Computed values

PET-OMat-S (machine-learned potential) predicts that Ga2Se2Te (space group I41md, no. 109) has a volume of 30.3 Å³/atom. Measurements on Ga2Se2Te (I41md) find a volume of 28.26 Å³/atom (diffraction).
WC predicts that CSi (space group Imm2, no. 44) (+1.5% biaxial strain parallel to (010)) has a calculated smallest direct gap of 1.592 eV. Measurements on unstrained CSi (cubic, F-43m) find a smallest direct gap of 6.0 eV (300 K).
PBEsol+SOC gives FeNO2F6 (space group Cmmm) (at 6 GPa) a net moment of 0.30 μB/atom.
r2SCAN predicts that As4CdMgSi2 (space group I-4, no. 82) (uniaxial strain ε = +1.2% along [110]) has an energy relative to the unstrained cell of 0.852 meV/atom and a uniaxial stress, positive in tension of 0.955 GPa.
AM05 predicts that AlSe (space group Immm, no. 71) has a density of states within about 0.4 eV of the Fermi level of 0.417 states/eV per atom.
PBEsol gives PtRhRuV (space group Pmmm, no. 47) a bulk modulus of 300 GPa.
PBEsol gives Y2InSbO7 (space group Ama2) (on the lattice of Y2InBiO7) (remark: without LO-TO splitting) a top optical phonon of 731 cm-1.
PBEsol predicts that AlPdRh2 (space group P4/mmm, no. 123) has a density of states within about 0.2 eV of the Fermi level of 0.787 states/eV per atom, a mean Fermi velocity of 4.272 10⁵ m/s, a shear modulus (Hill average) of 86.15 GPa, a Young's modulus (Hill average) of 229.4 GPa, an elastic constant C11 of 313.4 GPa and an elastic constant C12 of 157.0 GPa.
PBEsol gives GeRu2SiSr (space group I4mm, no. 107) (remark: doubtful: it relaxed to a cell whose proportions differ from the given one's by over 8%) a density of states within about 0.4 eV of the Fermi level of 0.467 states/eV per atom, a highest zone-centre vibration of the computed cell of 393.3 cm⁻¹ and an energy of mixing from SrRu2Ge2 and SrRu2Si2 in the I4/mmm structure of -4.163 meV/atom.
PBEsol gives CdMg5O8Zn2 (space group P4/mmm, no. 123) a calculated band gap of 0.89 eV.
PET-OMat-S (machine-learned potential) gives Bi2MgSr2 (space group Cmc21, no. 36) a shear modulus (Hill average) of 15.01 GPa, a Young's modulus (Hill average) of 37.76 GPa, a Poisson's ratio (Hill average) of 0.258, a longitudinal speed of sound in a polycrystal of 2.866 km/s, a transverse speed of sound in a polycrystal of 1.636 km/s and an elastic Debye temperature of 163.1 K.
GFN1-xTB (tight binding) predicts that B2NP (space group P-4m2, no. 115) (at a pressure of 8 GPa) has a calculated smallest direct gap of 3.483 eV.
PET-MAD-S 1.6+D3(BJ) (machine-learned potential) gives H5I2N (space group Imm2, no. 44) a volume of 19.3 Å³/atom.
vdW-DF gives As3S3O2 (space group I4/mmm) (remark: doubtful: it includes the strain energy of another functional's geometry) an energy of formation of -0.40 eV/atom.
r2SCAN predicts that cubic Pb2ScNbO6 (space group Fm-3m) (remark: without LO-TO splitting) has a top optical phonon of 838 cm-1.
EAM (force field) gives omega-Ta (remark: without LO-TO splitting) a top optical phonon of 144 cm-1.
PBEsol gives CdS (space group R3m, no. 160) (+2.25% biaxial strain parallel to (0001)) a volume of 25.3 Å³/atom. When unstrained CdS (F-43m) is measured, the volume is 24.81 Å³/atom (diffraction).
r2SCAN gives CaCuIn5 (space group P4/mmm, no. 123) an energy of formation of -0.25 eV/atom.
PET-OMat-S (machine-learned potential) predicts that AuC4N4Na3 (space group R3c, no. 161) has a lowest optical phonon at the zone centre (negative if imaginary) of -27.05 cm⁻¹.
PBEsol gives As2BaCu (space group Cmcm, no. 63) a volume of 21.9 Å³/atom.
mBEEF predicts that half-Heusler TiPtGe (space group F-43m) (-0.75% uniaxial strain along [110]) has an energy relative to the unstrained cell of 0.473 meV/atom and a uniaxial stress, positive in tension of -1.212 GPa.
r²SCANh predicts that wurtzite OZn (space group P63mc, no. 186) (+3.6% shear deformation between [1-100] and [11-20]) has a calculated smallest direct gap of 2.070 eV. In experiments on unstrained OZn (hexagonal, P63mc), the band gap is 3.35 eV.
HSE06+D3(BJ) predicts that WZrMo2S8 (space group P-6m2) has a calculated band gap of 0.00 eV.
r2SCAN predicts that La2Zn2PSbO2 (space group P4mm) (+3% uniaxial strain along [100]) has an energy relative to the unstrained cell of 7.436 meV/atom and a uniaxial stress, positive in tension of 3.922 GPa.